Computed values

revPBE+D3(BJ) run on MgSb2O6 in No. 136 finished: theoretical minimum vertical band gap = 1.172 eV; vs lab value: optical gap = 4.3 eV (powder, optical)
B3LYP run on TiSi3O8 in No. 115 finished: theoretical minimum vertical band gap = 6.330 eV
PBE0 run on ordered ZnS0.25Te0.75 in No. 25 finished: theoretical minimum vertical band gap = 2.641 eV
B3LYP run on bronze-phase TiO2, +3.6% strain applied along the [010] axis finished: theoretical minimum vertical band gap = 4.614 eV; vs lab value: unstrained TiO2 (anatase, I41/amd): smallest direct gap = 3.98 eV (experiment quoted from earlier work)
HSE06@PBE run on PbBrI in P3m1 finished: theoretical minimum vertical band gap = 3.077 eV
GLLB-SC run on Cd2ZnS2Se in No. 44 finished: theoretical minimum vertical band gap = 1.912 eV
r2SCAN+D4 run on Cd5ZnO6 in No. 164, P = 5 GPa finished: theoretical minimum vertical band gap = 0.263 eV
revTPSS run on Ta2O5 in No. 65, -0.8% strain applied along the [001] axis finished: theoretical minimum vertical band gap = 2.855 eV; vs lab value: unstrained Ta2O5 (Amm2): band gap = 4.0 eV (powder, diffuse reflectance)
revPBE run on LaYO3 in P3m1, at 2.5 GPa finished: theoretical minimum vertical band gap = 4.519 eV
HSE06@PBE run on YNbO4 in No. 65 finished: theoretical minimum vertical band gap = 4.481 eV; vs lab value: YNbO4 (C2/c): band gap = 4.1 eV
HSE06@PBE run on K2Hg3Ge2Se8 in No. 5, lattice parameters set to K2Hg3Ge2S8 values finished: theoretical minimum vertical band gap = 1.810 eV
DFT-r2SCAN run on KLaTi2O6 in No. 38, P = 2 GPa (remark: doubtful) finished: theoretical minimum vertical band gap = 2.476 eV
PBE0 run on TiPBr in No. 187 (remark: doubtful: the step to a band edge, which was taken from another method's bands, may not hold here) finished: theoretical minimum vertical band gap = 1.538 eV
PBE+D3 run on β-InSe in No. 194 finished: theoretical minimum vertical band gap = 0.278 eV; vs lab value: band gap = 1.34 eV (12 K, photoluminescence)
r2SCAN+rVV10 run on TiSn2S3Se3 in No. 156, biaxial ε∥ = +2.4%, (0001) plane finished: theoretical minimum vertical band gap = 0.490 eV
GW (G0W0 from PBE) run on GaN, sheared by +5.4% between the [0001] and [11-20] axes finished: theoretical minimum vertical band gap = 2.595 eV; vs lab value: unstrained GaN (2H, P63mc): band gap = 3.39 eV (direct)
HSE06@PBE run on Bi2Sb2S3Te3 in No. 8 finished: theoretical minimum vertical band gap = 0.839 eV
DFT-HSE06 run on BiSbTe3 in No. 12 finished: theoretical minimum vertical band gap = 0.289 eV
HSE06@PBE run on Sn3Ge5Se7Te in No. 6, sheared by +3.6% between the [100] and [010] axes finished: theoretical minimum vertical band gap = 1.048 eV
r2SCAN+D3(BJ) run on trigonal Se in P3221, +2% biaxial strain in the (11-20) plane finished: theoretical minimum vertical band gap = 0.551 eV; vs lab value: unstrained Se (P3221): smallest direct gap = 1.95 eV (at an unstated temperature)
GW (G0W0 from PBE) run on Mg3PCl3 in No. 221 finished: theoretical minimum vertical band gap = 3.866 eV
PW91 run on Sn2InAl3O8 in No. 8 finished: theoretical minimum vertical band gap = 1.691 eV
GLLB-SC run on BeCdZnTe3 in P3m1 finished: theoretical minimum vertical band gap = 1.801 eV
r2SCAN0 run on 2H-WSe2 in No. 194, biaxial ε∥ = -1%, (0001) plane finished: theoretical minimum vertical band gap = 3.112 eV; vs lab value: unstrained WSe2 (P63/mmc): smallest direct gap = 1.69 eV (0 K, reflectance of the A exciton)